Simulation summary

Compound	Symmetry	Case	Theory	Remark	Top optical phonon [cm⁻¹]	experiment
ScNb2Mn3	P4/mmm	at a pressure of 4 GPa	MACE-MPA-0 (machine-learned potential)	without LO-TO splitting	245	-
Ba2Sc2O5	P4/mmm	at 3 GPa	hybrid DFT (HSE06)	without LO-TO splitting	763	-
monoclinic Ag2CO3	-	at a pressure of 10 GPa	DFT-PBEsol	without LO-TO splitting	1550	-
rhombohedral BiFeO3	-	-1% isotropic strain within the (0001) plane	DFT-PBEsol	without LO-TO splitting	573	unstrained BiFeO3 (R3c): highest zone-centre phonon 598.84 cm⁻¹ (E mode, highest Raman-active mode)
CaVZnF6	P312	+1.2% biaxial strain in the (0001) plane	MACE-MPA-0 (machine-learned potential)	without LO-TO splitting	416	-
Ga2AlB3N2Sb4	Cm	-	PET-MAD-S 1.6 (machine-learned potential)	without LO-TO splitting	1153	-
SnO2	Ibam	at a pressure of 6 GPa	r²SCAN+D3(BJ)	without LO-TO splitting	698	SnO2 (rutile, P42/mnm) at ambient pressure: highest zone-centre phonon 782 cm⁻¹ (single crystal, B2g, Raman active)
In3N2	R-3m	-	rVV10	without LO-TO splitting	397	-
HfRh2Pt	P4/mmm	on the lattice of HfRh2Ni	DFT-PBEsol	without LO-TO splitting	246	-
K2Te	Fm-3m	+1.5% uniaxial strain along [001]	DFT-PBEsol	without LO-TO splitting	111	-
ordered PbS0.5Se0.5	I41/amd	at a pressure of 3 GPa	DFT (r2SCAN)	without LO-TO splitting	190	-
LaPdMnGe2	I-4m2	+2% biaxial strain in the (110) plane	DFT (r2SCAN)	without LO-TO splitting	216	-
Sr6Cu2AuBi3	Immm	on the lattice of Ca6Cu2AuBi3	DFT (r2SCAN)	without LO-TO splitting	164	-
AlPt3	Pm-3m	-	vdW-DF-cx	without LO-TO splitting	223	-
AgBiF4	I41/amd	+0.8% biaxial strain in the (001) plane	CAM-B3LYP	without LO-TO splitting	424	-
InGa2Al2P5	I-4m2	constrained to the InGa2Al2As5 lattice	DFT (r2SCAN)	without LO-TO splitting	406	-
Na3GaP2O8	C2/m	-	DFT (r2SCAN)	without LO-TO splitting	1187	-
rock-salt GaTe	Fm-3m	+4.5% shear strain between [001] and [110]	DFT-PBEsol	without LO-TO splitting	95	unstrained GaTe (monoclinic, C2/m): highest zone-centre phonon 283.8 cm⁻¹ (angle-resolved polarized Raman)
ordered ZnS0.8Te0.2	P3m1	-2% uniaxial strain parallel to [1-100]	hybrid DFT (HSE06)	without LO-TO splitting	341	-
Bi4As2Se3	P-3m1	-3% uniaxial strain along [1-100], other dimensions held	rVV10	without LO-TO splitting	170	-
CaMgLaAg	P4mm	-	PET-OMat-S (machine-learned potential)	without LO-TO splitting	188	-
YCdGa	P63mc	at a pressure of 4 GPa	DFT-PBEsol	without LO-TO splitting	212	-
zinc-blende MgSe	-	-1.2% isotropic strain within the (001) plane	DFT-PBEsol	without LO-TO splitting	278	-
Cu2HgTiS4	I-42m	-	PET-MAD-S 1.6 (machine-learned potential)	without LO-TO splitting	396	-